Simulation summary

Crystal & Symmetry & Case & Functional & Remark & Result & experiment \\
\hline
Sb2SeSTe & P2/m, No. 10 & point defect Al_Sb (next to 2 S, 1 Se and 3 Te), 1 in 16 & PBE+D3(BJ) & doubtful & ΔE_sub -1.09 eV & - \\
1T-TaS2 & P-3m1 & sheet, 1 layer & LDA & - & workfunction 5.28 eV & TaS2 (P-3m1): work function 5.2 eV \\
zirconium(III) nitride (ZrN) & P63/mmc, No. 194 & point defect C_i[0], 36-atom cell & PBEsol & - & density of states within about 0.4 eV of the Fermi energy 0.272 states/eV per atom & - \\
CsLaNF & R3m & - & RPBE & - & elastic stiffness c33 71.10 GPa; elastic stiffness c44 12.69 GPa & - \\
MgZr & R-3m, No. 166 & - & PET-OMat-S (machine-learned potential) & - & V/N 22.6 Å3/atom & - \\
(001)-oriented θ-aluminium oxide surface & - & 11.0 Å film & rigid-ion Morse (force field) & - & E_surf 2.45 J/m² & Al2O3 (phase not stated): mean surface energy 0.905 J/m² (polycrystal) \\
PtNiGeSi & Pmc21, No. 26 & - & PBE & - & lattice parameter along the a axis 3.524 Å; length of lattice vector b 5.954 Å; lattice parameter c 5.524 Å; volumetric mass density 10.16 g/cc; mean NN distance 2.391 Å; shortest interatomic contact 2.357 Å & - \\
InGaS3 & R3c & (11-20) surface, 12.7 Å film & PBEsol+D3(BJ) & doubtful: it includes the strain energy of another functional's geometry & E_surf 0.77 J/m² & - \\
distrontium nitride (Sr2N) & R-3m, No. 166 & (11-20) surface plane, 9.6 Å film & PET-MAD-S 1.6 (machine-learned potential) & - & E_surf 0.64 J/m² & - \\
(10-11)-oriented epsilon-elemental iron surface & - & 5.6 Å film & PET-OMAD-S (machine-learned potential) & - & E_surf 3.25 J/m² & Fe (δ, Im-3m): mean surface energy 2.22 J/m² (high temperature, near melting point) \\
(10-10)-oriented KAgBr2 surface & P-3m1, No. 164 & 11.0 Å film & HSE06@PBE & - & computed band gap 3.42 eV & - \\
wurtzite CdS & P63mc & (10-10) surface, 10.9 Å film & PBE & - & VBM depth below vacuum 5.95 eV & CdS (P63mc): ionisation energy 7.26 eV (photoemission) \\
(0001)-oriented hcp elemental cadmium surface & - & 7.9 Å film & PW91 & doubtful & density of states within about 0.2 eV of the Fermi energy 0.357 states/eV per atom & - \\
PtNiSi2 & Pmn21 & Zn substituting for Ni, 1 in 8 & vdW-DF2 & doubtful: it includes the strain energy of another functional's geometry & ΔE_sub 1.46 eV & - \\
CaGa2 & - & (10-10) film, about 8 Å thick, with Sn for the outermost Ga & PBEsol & - & workfunction 4.58 eV & - \\
(010)-oriented Al5PAs3Sb surface & Cm, No. 8 & 8.1 Å film & HSE06@PBE & - & computed lowest direct bandgap 1.848 eV & - \\
GeSiC2 & I-42d & (110) surface, 6.4 Å film, hydrogen-capped & HSE06@PBE & - & computed band gap 3.51 eV & - \\
Cd8S5Se3 & P3m1, No. 156 & point defect Al_Cd (site 7 of 8), 12.5% Al & r2SCAN & - & lattice parameter along the a axis 4.232 Å; lattice parameter c 27.16 Å; average distance from the impurity site to the 4 nearest atoms 2.502 Å; change in average atomic volume -1.156 % & - \\
(010)-oriented La2CdSi surface & Amm2, No. 38 & 4.5 Å film & LDA & - & workfunction 2.98 eV & - \\
MoSSe & Cm, No. 8 & sheet, 3 layers & LDA & doubtful & VBM depth below vacuum 5.43 eV & - \\
BiPO4 & Cmcm & (100) surface, 10.5 Å film & PBEsol & - & VBM depth below vacuum 7.42 eV & - \\
CsGeBrCl2 & Cm & - & PET-OMat-S (machine-learned potential) & - & incompressibility 9 GPa & - \\
(001)-oriented TiSiGe surface & P2/c, No. 13 & 9.0 Å film & r2SCAN & - & E_surf 1.69 J/m² & - \\
(11-20)-oriented Ca2PI surface & R-3m, No. 166 & 12.9 Å film & PBE & - & VBM depth below vacuum 3.90 eV & - \\